Computed values

According to GGA-PBEsol, Hf5ZrAlGaN2 (space group Cm) has a mean density of states in a window of roughly ±0.4 eV centred on E$_{F}$ of 0.508 states/eV per atom and a ΔE$_{mix}$ vs. Cm Hf$_{5}$ZrAl$_{2}$N$_{2}$ and Cm Hf$_{5}$ZrGa$_{2}$N$_{2}$ of 0.566 meV atom⁻¹.
According to GGA-PBEsol, FeCoSi$_{4}$ (space group R-3m, #166) has an E$_{form}$ of -0.48 eV per atom.
According to HSE, Sn$_2$KAsBr$_2$ (11$\bar{2}$0) (space group No. 187) (6.3 Å film) has a valence band maximum below the vacuum level of 4.66 eV.
At the GGA-PBEsol level, NbCoPb (space group F-43m, #216) (remark: doubtful) shows a hole eff. mass (directional harmonic avg.) of 1.265 mₑ.
According to GGA-PBEsol, a (111) slab of IrAl$_{3}$ (space group Pm-3m, #221) (slab thickness = 13.3 Å) has a computed bandgap of 0.00 eV.
At the HSE level, an ultrathin sheet of BiSbSeTe$_{2}$ (space group R3m, #160) (3L) (remark: doubtful) shows an electron affinity χ of 5.49 eV.
According to GGA-PBE, the (0001) surface of Fe3Ni2 (space group R-3m) (12.3 Å film) has a surface energy σ of 2.23 J/m2.
According to GGA-PBEsol, Co substituting for Si (next to 1 Si and 3 Sn) in SiSn (space group P3m1) (1 in 12) has a lattice constant a of 4.113 Å, a lattice parameter c of 10.71 Å, an average of the 4 shortest interatomic distances from the doping site of 2.345 Å and an atomic volume change ΔΩ/Ω$_{0}$ of -2.244 %.
According to GGA-PBE, a Cd dopant on a Sn site (Cd$_\text{Sn}$) in Cu$_{2}$SnBi (space group P-6m2, #187) (site fraction 1/8) has a lattice constant a of 4.311 Å, a lattice parameter c of 5.154 Å, an average of the 6 shortest interatomic distances from the doping site of 2.821 Å and an atomic volume change ΔΩ/Ω$_{0}$ of -0.392 %.
At the GGA-PBE level, the (100) surface of MnP-type PdGe (space group Pnma) (5.9 Å film) shows a ⟨d$_{NN}$⟩ of 2.538 Å, a separation of the film's two opposite outermost atomic planes of 4.916 Å and a shortest nearest-neighbor distance of 2.532 Å.
At the rev-vdW-DF2 level, a neutral Mo-on-Te antisite (next to 3 Mo) in TiMoS2Te2 (space group P3m1) (24-atom cell) (remark: doubtful) shows a mean density of states in a window of roughly ±0.4 eV centred on E$_{F}$ of 0.631 states/eV per atom.
According to RPBE, a (100) slab of zirconium orthosilicate (space group I-4m2, #119) (slab thickness = 7.4 Å) has an electron affinity χ of 2.48 eV.
At the MACE-MPA-0+D3(BJ) (machine-learned potential) level, TiSn$_{2}$S$_{6}$ (space group C2/m, #12) shows a volume of 20.8 Å³/atom.
According to GGA-PBEsol, MgAg$_{3}$ (space group I4/mmm, #139) has a mean density of states in a window of roughly ±0.4 eV centred on E$_{F}$ of 0.284 states/eV per atom.
Experimentally, bulk CdSe (zincblende, F-43m) has a band gap of 1.7 eV (300 K). According to GGA-PBE, a (110) slab of cubic cadmium(II) selenide (space group F-43m, #216) (slab thickness = 6.6 Å) has a computed bandgap of 1.45 eV.
At the GGA-PBEsol level, a (101) slab of dizirconium silicide (space group I4/mcm, #140) (slab thickness = 6.2 Å) shows a surface energy σ of 2.19 J/m2.
According to HSE, lead nickel tungstate (space group Fm-3m, #225) has a computed bandgap of 3.71 eV.
According to r2SCAN+rVV10, an Ag dopant on a Cu site (Ag$_\text{Cu}$) in LaCuGa$_{3}$ (space group I4mm, #107) (site fraction 1/5) (remark: doubtful: it includes the strain energy of another functional's geometry) has an energy of substitution of 0.36 eV.
At the GGA-PBEsol level, a neutral Zr-site vacancy (V$_\text{Zr}$) in B1 zirconium monocarbide (in the carbon-rich limit, using a cell of 32 atoms) shows a defect formation energy of 7.55 eV.
According to GGA-PBE, a (100) slab of FeNi$_{6}$ (space group C2/m, #12) (slab thickness = 4.1 Å) has a ⟨d$_{NN}$⟩ of 2.407 Å, a separation of the film's two opposite outermost atomic planes of 3.291 Å and a shortest nearest-neighbor distance of 2.386 Å.
According to PET-MAD-S 1.6 (machine-learned potential), ordered Hf$_{0.5}$Ti$_{0.5}$Si$_{2}$ (space group F222, #22) has a Voigt–Reuss–Hill shear modulus of 94.79 GPa and an E$_{Hill}$ of 229.9 GPa.
At the GGA-PBEsol level, a sheet of SnGeO2 (remark: doubtful) shows a lattice constant a of 5.057 Å, a cell length b of 5.081 Å and a mean bond length at the Sn site for 3-fold coordination of 2.155 Å.
In experiments on MgZn2O3 (alloy, P63mc), the band gap is 3.99 eV (film, optical transmission). According to HSE06@PBE, the (010) surface of MgZn2O3 (space group Imm2) (4.9 Å film) has a computed bandgap of 3.51 eV.
At the GGA-PBE level, a (110) thin film of indium(III) phosphide (~13 Å thick, outermost P replaced by N) shows a ⟨d$_{NN}$⟩ of 2.380 Å, a distance between the outermost atomic planes of 9.665 Å and a distance from a substituted site to the nearest host atom in the film of 2.162 Å.